Simulation summary

| compound | space group | case | functional | remark | result | observed |
|---|---|---|---|---|---|---|
| cubic InBa₃O | Pm-3m | - | HSE06 hybrid DFT | doubtful: it includes the strain energy of another functional's geometry | formation energy per atom -1.29 eV atom⁻¹ | - |
| rhombohedral CoRuVSi₃ | R3m | biaxial ε∥ = -2%, (0001) plane | HISS | - | theoretical energy band gap 0.00 eV | - |
| GeSi7 | P-43m | -1.2% uniaxial strain along [111] | HSE06 hybrid DFT | - | theoretical Eg (direct) 0.875 eV | - |
| monoclinic Al₂SSe₂ | Cm | - | DFT (PBEsol) | - | hole effective mass (harmonic mean over directions) 0.801 mₑ; isotropic shear modulus μ (Hill approximation) 20.00 GPa; Young's modulus (Voigt–Reuss–Hill average) 49.65 GPa; Poisson's ratio (Hill) 0.241; longitudinal sound velocity vl (polycrystalline) 4.115 km s⁻¹ | - |
| zinc-blende MgSe | F-43m | biaxial ε∥ = -0.8%, (001) plane | DD-r2SCANH | - | theoretical energy band gap 4.48 eV | unstrained MgSe (zincblende, F-43m): band gap 4.0 eV |
| rhombohedral AlNaS₂ | R3m | - | r2SCAN meta-GGA | - | electron band mass 0.45 mₑ | - |
| PdGaSn | F-43m | - | DFT (PBEsol) | - | lowest Γ-point phonon frequency excluding acoustic modes (imaginary reported as negative) 133.4 cm^-1 | - |
| Ni2MoWGe4Si4 | C222 | - | vdW-DF | doubtful: it includes the strain energy of another functional's geometry | formation energy per atom 0.38 eV atom⁻¹ | - |
| cubic K₆OTe₂ | Fm-3m | - | DFT-LDA | - | electron band mass 0.26 mₑ | - |
| orthorhombic Cu₂SrO₃ | Pmmn | -1.5% [001] uniaxial strain, lateral dimensions fixed | HSE06 hybrid DFT | - | theoretical energy band gap 0.00 eV | - |
| CuO | P42/mmc | +3% biaxial strain in the (100) plane | HSE06 hybrid DFT | - | average volume per atom 11.2 Å^3/atom | unstrained CuO (C2/c): volume 10.13 Å³/atom (diffraction) |
| Ca2PF | Pmmn | +2% biaxial strain in the (001) plane | GW (G0W0@HSE06) | - | theoretical energy band gap 2.75 eV | - |
| KPbTlBr6 | P312 | - | HSE06 hybrid DFT | - | theoretical Eg (direct) 2.563 eV; isotropic shear modulus μ (Hill approximation) 3.96 GPa; Young's modulus (Voigt–Reuss–Hill average) 10.60 GPa; C11 22.05 GPa; C12 13.83 GPa; C13 7.12 GPa | - |
| rhombohedral Al₂V₆NbTa₃ | R3m | - | PET-OMat-S (machine-learned potential) | - | bulk modulus 171 GPa | - |
| trigonal Sn₃SSeTe | P3m1 | - | PET-OMat-S (machine-learned potential) | - | formation energy per atom -0.38 eV atom⁻¹ | - |
| Y2Sc2InN5 | R3m | - | rev-vdW-DF2 | - | electron band mass 0.34 mₑ | - |